Simulation summary

- monoclinic HfTiS$_4$ (hafnium titanium sulfide) in P2/m, monoclinic: HSE calculated band gap 0.79 eV
- rhombohedral Cl$_3$CsGe: HSE06@PBE calculated band gap 2.78 eV
- trigonal AlInPSb in P3m1, trigonal: GGA-PBEsol shear modulus (Hill average) 28.87 GPa, Young's modulus (Hill average) 74.43 GPa, elastic constant C11 101.0 GPa, elastic constant C12 41.65 GPa, elastic constant C13 30.67 GPa, elastic constant C33 121.9 GPa
- trigonal Hf$_4$ZrNbN$_6$ (hafnium zirconium niobium nitride) in P3m1, trigonal, under biaxial strain of +1.5% in the (0001) plane: PET-OMat-S (machine-learned potential) volume 11.8 Å³/atom
- monoclinic PdS$_2$Se$_4$Ta$_2$ in C2/m, monoclinic, under biaxial strain of +1% in the (010) plane: PBE+D3(BJ) density of states within about 0.2 eV of the Fermi level 0.192 states/eV per atom, energy relative to the unstrained cell 1.310 meV/atom, mean in-plane stress, positive in tension 1.133 GPa
- hexagonal SnMoS$_4$ (tin molybdenum sulfide) in P$\bar{6}$m2, hexagonal, under uniaxial strain of +4.5% in the [0001] direction: PBE+D3(BJ) lattice constant a 3.363 Å, lattice constant c 12.41 Å, density 4.682 g/cm³, mean distance to the nearest neighbour 2.502 Å, shortest distance from Mo to its first shell of neighbours 2.457 Å, longest distance from Mo to its first shell of neighbours 2.457 Å
- cubic MgZrAgTl intermetallic in F$\bar{4}$3m, cubic: GGA-PBE density 8.376 g/cm³, mean distance to the nearest neighbour 3.020 Å, lattice constant a 6.974 Å, mean distance from the Zr site to its 8 nearest neighbours 3.020 Å
- orthorhombic Ru$_2$TiAl$_3$ intermetallic in Pmmm, orthorhombic: PET-OMat-S (machine-learned potential) volume 14.5 Å³/atom
- MoSTe, sheet: HSE06@PBE (remark: doubtful) ionization energy 4.66 eV
- cubic LaAlO3 in Pm-3m, +4.5% biaxial strain in the (111) plane: GGA-PBEsol volume 11.6 Å³/atom; vs expt.: unstrained LaAlO3 (Pm-3m): volume 11.11 Å³/atom (diffraction)
- tetragonal HgZnAl$_6$ intermetallic in P4/mmm, tetragonal, under biaxial strain of +2.4% in the (110) plane: GGA-PBEsol calculated band gap 0.00 eV
- CoCu5Sn6 in P-3m1, -1% uniaxial strain along [1-100]: GGA-PBE mean transverse strain 0.370 %